DFT results

hybrid DFT (HSE06) gives Ta₂SrO₆ (P-31m, #162) a theoretical bandgap energy of 6.1 eV. In the lab, Ta2SrO6 (Pnma) shows a band gap of 4.4 eV (powder, diffuse-reflection absorption spectroscopy).
hybrid DFT (HSE06) predicts that AlLiGeO₄ (Imma, #74) has a theoretical bandgap energy of 6.0 eV.
r²SCAN+rVV10 gives SnCaTe₂ (P4/nmm, #129) a theoretical bandgap energy of 0.7 eV.
GW (G0W0@r²SCAN) predicts that CdCsBr₃ (P6₃/mmc, #194) has a theoretical bandgap energy of 5.2 eV. Measurements on CdCsBr3 (P63/mmc) find an optical gap of 4.1 eV (experimental value quoted from earlier work).
hybrid DFT (HSE06) predicts that Bi₁₂GeO₂₀ (I-4, #82) has a theoretical bandgap energy of 3.5 eV. In experiments on Bi12GeO20 (I23), the band gap is 3.25 eV (optical).
hybrid DFT (HSE06) gives Ge2Si3As (R-3m) a theoretical bandgap energy of 0.8 eV.
B3LYP predicts that TaCu₃Se₄ (P-43m, #215) has a theoretical bandgap energy of 2.9 eV. In the lab, it shows a band gap of 2.43 eV (powder, optical absorption).
hybrid DFT (HSE06) predicts that ReCsO₄ (Pnma, #62) has a theoretical bandgap energy of 6.0 eV.
r²SCAN+rVV10 predicts that BiTh₂Te (P4/mmm, #123) has a theoretical bandgap energy of 0.0 eV.
r²SCAN+D4 gives Ge₇S₈ (Imm2, #44) a theoretical bandgap energy of 0.6 eV.
hybrid DFT (HSE06) gives BiLaO₄ (C2/c, #15) a theoretical bandgap energy of 2.7 eV.
hybrid DFT (HSE06) gives Ge₃P₇Se₃ (P2₁, #4) a theoretical bandgap energy of 0.6 eV.